| Compound | Symmetry | Case | Theory | Remark | Result | experimental value |
|---|---|---|---|---|---|---|
| α-cristobalite silicon(IV) oxide (001) surface | - | 10.6-Å-thick slab | PBE | - | EA 4.51 eV | SiO2 (phase not stated): electron affinity 0.9 eV |
| InAlNSb (11-20) surface | P3m1 | 9.7-Å-thick slab | r2SCAN | - | average DOS within approximately ±0.2 eV of the Fermi level 0.078 states/eV per atom | - |
| Pb2SSe | Pmmn | arsenic substituting for selenium (As_Se), 1/8 substitution | LAK | - | calculated largest energy gap near the Fermi level 0.751 eV; calculated HOMO-LUMO gap 0.000 eV | undoped PbS0.5Se0.5 (alloy, Fm-3m): band gap 0.33 eV (300 K) |
| rutile hafnium(IV) oxide (100) surface | - | 7.2-Å-thick slab | PBE | - | EA 3.59 eV | HfO2 (phase not stated): electron affinity 2.7 eV |
| Pt3Au | Pm-3m | - | PBEsol | - | Debye temperature ΘD from the average sound velocity 237.5 K | - |
| VMo3N4 | P-3m1 | neutral molybdenum-on-vanadium antisite (Mo_V), 32-atom supercell | vdW-DF | - | average DOS within approximately ±0.4 eV of the Fermi level 0.409 states/eV per atom | - |
| WRuN2 | P3m1 | - | PBE | - | average DOS within approximately ±0.4 eV of the Fermi level 0.534 states/eV per atom | - |
| In2GaAsSb2 (010) surface | Imm2 | 6.7-Å-thick slab | RPBE | - | valence band maximum below the vacuum level 4.39 eV | - |
| CdHg2Zn2Te5 (010) surface | Cm | 4.4-Å-thick slab | LDA | - | valence band maximum below the vacuum level 5.32 eV | - |
| MoSeTe | Pm | isolated sheet, 2-layer slab | rSCAN | - | calculated lowest direct bandgap 1.237 eV | - |
| CdHgI4 | P-4m2 | tellurium substituting for iodine (Te_I) (next to 2 Cd), 1/16 substitution | PET-OMat-S+D3(BJ) (machine-learned potential) | - | substitutional energy 1.84 eV | - |
| α-trimagnesium dibismuthide | P-3m1 | copper substituting for magnesium (Cu_Mg) (6-fold site), 1/18 substitution | LDA | doubtful: it includes the strain energy of another functional's geometry | substitutional energy 2.30 eV | - |